First-principles data

compound  space group  system  method  remark  result  experiment
rock-salt YN  Fm-3m  +0.8% uniaxial strain along [110]  PBEsol  -  volume 14.4 Å³ per atom  unstrained YN (Fm-3m): volume = 14.65 Å³/atom (diffraction)
GaInSb2  Cm  -  PET-OMAD-S (machine-learned potential)  -  volume 31.5 Å³ per atom  -
SnCo2Ag  F-43m  -  PBEsol  -  volume 14.5 Å³ per atom  -
Li2BeSiO4  C2221  -1.5% biaxial strain in the (001) plane  SevenNet-0 (machine-learned potential)  -  energy relative to the unstrained cell 1.908 meV/atom; mean in-plane stress, positive in tension -2.178 GPa  -
BiPSe4  Cmcm  -  r2SCAN  -  energy of formation -0.13 eV per atom  -
EuBi3  P4/mmm  -0.75% biaxial strain in the (001) plane  PBEsol  -  density 10.89 g/cm³; strain normal to the (001) plane 1.125 %  -
VTaSe5  I4mm  -  PBEsol  -  lattice constant a 6.584 Å; lattice constant c 11.70 Å; density 4.103 g/cm³; mean distance to the nearest neighbour 2.335 Å; shortest distance from Ta to its first shell of neighbours 2.358 Å; longest distance from Ta to its first shell of neighbours 2.456 Å  -
ZnK6S4  P6_3mc  -  PBE  -  mean electron mass 0.35 electron masses  -
Ag3AsSe3  R3c  -3% biaxial strain in the (0001) plane, other dimensions held  PBE  -  hole mass (harmonic mean over directions) 0.445 m_e; energy relative to the unstrained cell 7.985 meV/atom; mean in-plane stress, positive in tension -1.765 GPa  -
AlAuLu2Se5  P3m1  at 2 GPa  rev-vdW-DF2  -  change in volume -3.929 %  -
L12 PdNi3  -  -  PET-OMat-S (machine-learned potential)  -  longitudinal speed of sound in a polycrystal 5.488 km/s; transverse speed of sound in a polycrystal 2.860 km/s; elastic Debye temperature 416.2 K  -
Ru3NbTaTi  Amm2  -2.4% biaxial strain in the (010) plane  LDA  -  density of states within about 0.2 eV of the Fermi level 0.840 states/eV per atom  -
In3AlO6  R3  -3% biaxial strain in the (10-10) plane  PBE  -  calculated smallest direct gap 1.796 eV  -
TiO2  Fd-3m  -  PET-MAD-S 1.6 (machine-learned potential)  -  volume 24.2 Å³ per atom  TiO2 (P42/mnm): volume = 10.41 Å³/atom (diffraction)
MoIn2O6  P-31m  -  PET-OMat-S (machine-learned potential)  -  elastic constant C44 101.8 GPa; Poisson's ratio (Hill average) 0.291; longitudinal speed of sound in a polycrystal 6.737 km/s; transverse speed of sound in a polycrystal 3.655 km/s; elastic Debye temperature 527.1 K  -
FeCa2O3Cl  -  two-dimensional crystal, -2% biaxial strain in its plane  PW91  -  net moment 0.59 μB per atom  -
CdZnTiSe4  I-4  -  PBEsol  -  hole mass (harmonic mean over directions) 0.755 m_e  -
FePtGe2  P21  -1.2% biaxial strain in the (001) plane  PBE  -  net moment 0.00 μB per atom  -
In3P2As  P3m1  -  LDA  -  volume 25.8 Å³ per atom  -
Fe2CoNi  P4/mmm  -0.75% uniaxial strain along [100]  PBEsol  -  density of states at the Fermi level 1.117 states/eV per atom; mean Fermi velocity 3.029 10⁵ m/s; spin polarisation near the Fermi level -37.38 %; largest spin moment on one atom 2.524 μB; energy relative to the unstrained cell 0.354 meV/atom; uniaxial stress, positive in tension -0.578 GPa  -
Pb3S2Se  P2/m  -  r2SCAN  doubtful  mean electron mass 0.17 electron masses  -
SiO2  P6222  -  LDA  -  mean electron mass 0.53 electron masses  SiO2 (amorphous): electron mass = 0.5 m_e (film, tunnelling effective mass, thermally grown thin oxide, Fowler-Nordheim tunnelling)
In3PSb2  I4/mmm  -  PBEsol  -  density of states within about 0.2 eV of the Fermi level 0.594 states/eV per atom  -
In2TeP  R-3m  -  r2SCAN  -  density of states within about 0.2 eV of the Fermi level 0.203 states/eV per atom; mean Fermi velocity 11.82 10⁵ m/s  -
InCuF4  R-3m  -  vdW-DF-cx  -  net moment 0.02 μB per atom  -
Al3S4  Fd-3m  +2.25% shear strain between [001] and [110]  vdW-DF-C09  -  calculated band gap 0.00 eV  -
CoFe  Pm-3m  -  PBEsol  -  net moment 2.21 μB per atom  saturation moment per atom = 2.5 μB (0 K)
Sn2Al2FeMn  P-4m2  -1.2% biaxial strain in the (001) plane  AM05  -  volume 16.3 Å³ per atom  -
RuTiO3  Cc  -  SevenNet-l3i5 (machine-learned potential)  -  volume 10.4 Å³ per atom  -
MgCdZn2O4  Amm2  +1.5% uniaxial strain along [010]  GW (G0W0 from PBE)  -  calculated smallest direct gap 1.583 eV  -
GaZnPtCa  R3m  -  PET-OMAD-S (machine-learned potential)  without LO-TO splitting  top optical phonon 215 cm⁻¹  -
PdFe2Ru  P4/mmm  at 2 GPa  PBE  doubtful  density of states within about 0.4 eV of the Fermi level 1.252 states/eV per atom; largest spin moment on one atom 2.817 μB  -